First-principles data

tetragonal TlS in I4/mcm, on the r2SCAN+rVV10 structure
functional: r2SCANh
theoretical Eg (direct): 1.67 eV
lab value: TlS (TlS II, α-NaFeO2 type, R-3m): optical gap = 1.0 eV (298 K, high-pressure phase retained at ambient pressure, uncertainty 0.1 eV, optical absorption)

orthoferrite SmFeO3
functional: r2SCAN+U
remark: in its own antiferromagnetic order; 4f moments left out
net magnetic moment μ: 0.00 Bohr magnetons per atom
lab value: saturation moment per atom = 0.0082 μB (orthoferrite, in a saturating field, weak ferromagnetic moment of canted antiferromagnet)

CsCl-type thallium(I) iodide
functional: optB86b-vdW
cell volume per atom: 36.9 Å3/atom
lab value: volume = 36.99 Å³/atom (diffraction)

BGO (BGO)
functional: vdW-DF3-opt2
lattice parameter a: 10.535 Å
lab value: a = 10.52 Å

LaPt in Cmcm
functional: r2SCAN+rVV10
cell volume per atom: 24.9 Å3/atom

lithium strontium aluminum fluoride in P-31c
functional: LDA
heat of formation: -3.83 eV atom⁻¹

marcasite-type ruthenium diantimonide
functional: r2SCAN+rVV10
speed of sound for longitudinal waves: 5.29 km/s
shear wave velocity: 3.17 km/s
Debye characteristic temperature: 373 K
lab value: Debye temperature = 359 K (single crystal, calorimetric, specific heat)

Sb5O7I in P21/c
functional: PBEsol
remark: it relaxed far from the starting structure
heat of formation: -1.23 eV atom⁻¹

Mg7Si4O14(OH)2 in C2
functional: B3LYP
polycrystalline shear modulus G: 89.6 GPa
polycrystalline Young's modulus E: 220 GPa
Poisson's ratio of a randomly oriented polycrystal: 0.230

lead tetraborate in Pmn21
functional: r2SCAN+rVV10, corrected for spin-orbit coupling
heat of formation: -2.45 eV atom⁻¹
lab value: formation enthalpy = -2858 kJ/mol, or -2.468 eV/atom (298 K)

rock-salt lithium chloride
functional: MACE-MPA-0 (a learned potential that was trained on PBE), at its own relaxed structure and not DFT's
cell volume per atom: 17.4 Å3/atom
lab value: volume = 17.00 Å³/atom (diffraction)

orthorhombic heptachromium tricarbide
functional: r2SCAN+D3
lattice parameter a: 4.467 Å
cell parameter along the b axis: 6.906 Å
lattice constant c: 11.905 Å
lab value: a = 4.526, b = 7.01, c = 12.142 Å (diffraction, on the paper's own axes)

strontium hydroxide in Pnma
functional: r2SCAN0
theoretical Eg: 7.04 eV

monoclinic bismuth iron molybdate
functional: HSE06, corrected for spin-orbit coupling
theoretical Eg: 3.55 eV

rock-salt SnTe in Fm-3m
functional: r2SCAN+rVV10, harmonic
remark: negative for an imaginary frequency, though its stability isn't settled; without LO-TO splitting
highest optical phonon frequency at Γ: -30 1/cm
lab value: zone-centre TO phonon = 3.2 meV, or 25.8 cm⁻¹ (rock salt, 4 K)

DyNiSb in F-43m
functional: PBE
heat of formation: -0.91 eV atom⁻¹

Cs5P5Se12 in P-4, on the r2SCAN+rVV10 structure
functional: G0W0@r2SCAN
theoretical Eg (direct): 3.02 eV
lab value: optical gap = 2.17 eV (approximate, absorption edge)

tetragonal cesium superoxide
functional: RPBE
cell volume per atom: 27.6 Å3/atom
lab value: volume = 24.55 Å³/atom (diffraction)

potassium magnesium carbonate in R-3m
functional: B3LYP
lattice parameter a: 5.176 Å
lattice constant c: 17.836 Å
lab value: a = 5.154, c = 17.288 Å (single crystal, synchrotron single-crystal XRD)

otavite (CdCO3) in R-3c
functional: HSE06+D3
theoretical Eg (direct): 5.69 eV

CaBi2 in Cmcm
functional: vdW-DF3-opt2
cell volume per atom: 30.4 Å3/atom
lab value: volume = 30.82 Å³/atom (diffraction)

braunite (Mn7SiO12)
functional: PBE0
theoretical Eg (direct): 2.63 eV

LaAu2Ge2 in I4/mmm
functional: MS2
heat of formation: -0.66 eV atom⁻¹

hcp scandium
functional: r2SCANh
Debye characteristic temperature: 419 K
lab value: Debye temperature = 346.1 K (calorimetric, low-temperature heat capacity)